First-principles data

In3NaAs2S2 [P-4m2]
functional: r²SCAN
E_form: -0.7 eV atom⁻¹

PtGa [R-3m]
functional: LDA
E_form: -0.5 eV atom⁻¹
measured: PtGa (P213): formation enthalpy -114.6 kJ/mol (298 K, direct synthesis calorimetry)

Mo2WS2Se2Te2 [P3m1]
functional: rVV10
E_form: -0.5 eV atom⁻¹

calcium lanthanum gallium silicide (CaLaGaSi) [Amm2]
functional: r2SCAN+SOC
remark: doubtful: it includes the strain energy of another functional's geometry
E_form: -0.7 eV atom⁻¹